[DFT (PBE)] Cd2TeSe [No. 8], +1.5% axial strain in the [010] direction: average volume per atom = 33 Å^3/atom
[DFT (PBEsol)] CdTiO3 [R32]: average volume per atom = 12 Å^3/atom; vs measured: CdTiO3 (Pna21): volume 11.03 Å³/atom (diffraction)
[EAM (force field)] C14 Laves phase TiFe2: average volume per atom = 13 Å^3/atom; vs measured: volume 12.89 Å³/atom (diffraction)
[rigid-ion Morse (force field)] SnGeO4 [No. 65], +2.4% axial strain in the [010] direction: average volume per atom = 11 Å^3/atom
[DFT (PBE)] Cd4S3Se [No. 8], ε_biax = -1.5% in the (001) plane: average volume per atom = 27 Å^3/atom
[PET-MAD-S 1.6 (machine-learned potential)] InB3P4 [No. 215]: average volume per atom = 15 Å^3/atom
[DFT (PBE)] bcc Mo, P = 6 GPa: average volume per atom = 15 Å^3/atom; vs measured: Mo (Im-3m) at ambient pressure: volume 15.59 Å³/atom (diffraction)
[r2SCAN meta-GGA] 4H-ZnS [P63mc]: average volume per atom = 20 Å^3/atom; vs measured: volume 19.81 Å³/atom (4-layer polytype, diffraction)
[MACE-MPA-0 (machine-learned potential)] AgCu5Sn2 [No. 6]: average volume per atom = 15 Å^3/atom
[r2SCAN meta-GGA] SnGe2O6 [C2], -2.4% biaxial strain in the (001) plane: average volume per atom = 14 Å^3/atom
[PBE+D3(BJ)] simple cubic Sb: average volume per atom = 29 Å^3/atom; vs measured: volume 31.55 Å³/atom (diffraction)
[DFT (PBEsol)] Re6InGeC2 [No. 123]: average volume per atom = 14 Å^3/atom
[DFT (PBE)] CsAg3O2 [No. 164]: average volume per atom = 28 Å^3/atom
[DFT (PBEsol)] ZnF2 [No. 152] (remark: doubtful): average volume per atom = 15 Å^3/atom; vs measured: ZnF2 (P42/mnm): volume 11.56 Å³/atom (293 K, diffraction)
[PET-OMAD-S (machine-learned potential)] V3Hf2Ta3C8 [No. 6], ε_biax = +1% in the (100) plane: average volume per atom = 11 Å^3/atom
[r2SCAN meta-GGA] β-tridymite SiO2 [P63/mmc], at 2 GPa: average volume per atom = 17 Å^3/atom; vs measured: SiO2 (P63/mmc) at ambient pressure: volume 15.23 Å³/atom (diffraction)
[RPBE+D3] WZ InP: average volume per atom = 26 Å^3/atom; vs measured: InP (F-43m): volume 25.41 Å³/atom (diffraction)
[PET-OMat-S (machine-learned potential)] AlBNP [No. 156], ε_biax = -1% in the (0001) plane: average volume per atom = 11 Å^3/atom
[DFT (PBE)] Sr2RuSnO6 [No. 87], -0.8% axial strain in the [001] direction: average volume per atom = 13 Å^3/atom
[PET-OMat-S (machine-learned potential)] Ni4In [P-6m2]: average volume per atom = 13 Å^3/atom
[DFT (PBEsol)] GdBi2O4I [No. 123]: average volume per atom = 18 Å^3/atom; vs measured: volume 18.45 Å³/atom (diffraction)
[DFT (PBEsol)] YSc2InN4 [No. 8], +1.5% axial strain in the [100] direction: average volume per atom = 12 Å^3/atom
[optB86b-vdW] SnGeP2 [R3m]: average volume per atom = 27 Å^3/atom
[GFN1-xTB (tight binding)] InAl2P3 [No. 44]: average volume per atom = 23 Å^3/atom
[PET-OMat-S (machine-learned potential)] fluorite-type CoSi2, P = 5 GPa: average volume per atom = 13 Å^3/atom; vs measured: CoSi2 (Fm-3m) at ambient pressure: volume 12.87 Å³/atom (diffraction)
[SCAN] Sn2SbI [P3m1]: average volume per atom = 38 Å^3/atom
[WC] hexagonal WO3 [No. 191]: average volume per atom = 15 Å^3/atom; vs measured: volume 14.99 Å³/atom (diffraction)
[DFT-LDA] CsCl-type RbI [No. 221]: average volume per atom = 38 Å^3/atom; vs measured: RbI (Fm-3m): volume 49.47 Å³/atom (diffraction)
[DFT (PBE)] NaLiC2 [Imm2]: average volume per atom = 15 Å^3/atom
[r2SCAN+D3(BJ)] CdZnCl2Br2 [No. 8]: average volume per atom = 25 Å^3/atom
[DFT (PBE)] Pr3Ni4Ge4 [No. 71]: average volume per atom = 19 Å^3/atom
[BLYP] wurtzite HgTe [No. 186]: average volume per atom = 39 Å^3/atom; vs measured: HgTe (F-43m): volume 34.01 Å³/atom (diffraction)